Calculations on a Pt dopant on an Ir site (Pt_Ir) in IrAl₃ (P4₂/mnm) (on 1 of 8 sublattice sites) with r²SCAN yield a substitution energy of 0.5 eV.
Calculations on VNbO₄ (010) (Pbcn) (d_slab = 5.7 Å) with r²SCAN yield a magnetic moment of 0.3 μB/atom.
With HSE12s, we obtain for Sc substituting for In in AgInTe2 (I-42d) (1 in 8) a calculated widest gap near the Fermi level of 1.268 eV and a calculated gap between filled and empty levels of 1.268 eV. As measured, undoped AgInTe2 (I-42d) has a band gap of 0.95 eV (photoconductivity).
With r²SCAN, we obtain for a neutral missing S atom (v_S) (site 3 of 3) in Cd₃Zn₃TeS₃Se₂ (Cm) (36 atoms/cell) a calculated widest gap near the Fermi level of 1.607 eV and a calculated gap between filled and empty levels of 1.607 eV.